DFT results

According to HSE06 hybrid DFT, Hg4MgS2Se3 [R3m] (-2.25% equibiaxial strain in (0001)) has a computed E_gap of 0.32 eV.
According to WC, NbCuO3 [P21/c] has a computed E_gap of 0.71 eV. As measured, NbCuO3 (C2/m) has a band gap of 1.89 eV (powder, diffuse reflectance).
According to PBEsol+DMFT, TiAl2 [I41/amd] (+0.75% biaxial strain in the (001) plane) has a computed E_gap of 0.00 eV.
At the HSE06+D3 level, Al2GaSe3 [C2/m] shows a computed E_gap of 2.46 eV.
According to HLE16, C28H24N2O4S4 [P-1] (under 1.5 GPa pressure) has a computed E_gap of 1.00 eV.
At the MN15-L level, Cr2TaBC [Pmc21] (in the unit cell of TaMo2BC) shows a computed E_gap of 0.00 eV.
At the M06-SX level, 1T-PtSe2 [P-3m1] shows a computed E_gap of 0.00 eV. Experimentally, PtSe2 (1T, P-3m1) has a band gap of 0.62 eV (film, bilayer, scanning tunneling spectroscopy).
At the r2SCAN meta-GGA level, TiAl2BaO6 [P4/mmm] (in the unit cell of BaAl2HfO6) shows a computed E_gap of 0.60 eV.
According to vdW-DF2, AgCNS [C2/c] ((100) biaxial strain, ε∥ = -1.5%, ε⊥ = 0) has a computed E_gap of 2.30 eV. When AgCNS (C2/c) is measured, the band gap is 3.4 eV (powder, nanostructure, diffuse reflectance).
According to r2SCAN+D3(BJ), VS2 [R3m] (under 0.5 GPa pressure) has a computed E_gap of 0.00 eV.
According to DFT-LDA, Ba2YAgO4 [P4/mmm] (at 10 GPa) has a computed E_gap of 1.39 eV.
At the HSE06 hybrid DFT level, SiO2 [I41/amd] (uniaxial [100] strain of +0.5%) shows a computed E_gap of 7.44 eV. Experimentally, unstrained SiO2 (phase not stated) has a band gap of 9.0 eV (300 K).
At the HSE06 hybrid DFT level, Sr2BaO3 [Immm] (ordered, space group Imm2) shows a computed E_gap of 3.91 eV.
According to PBEsol+DMFT, Mo2VSn2Se10 [P-3m1] (in the unit cell of Sn2VMo2S10) has a computed E_gap of 0.00 eV.
At the HSEsol level, Mn4GeC2As [P-6m2] shows a computed E_gap of 0.00 eV.
According to r2SCAN+D4, C3S2 [Cmce] has a computed E_gap of 2.34 eV.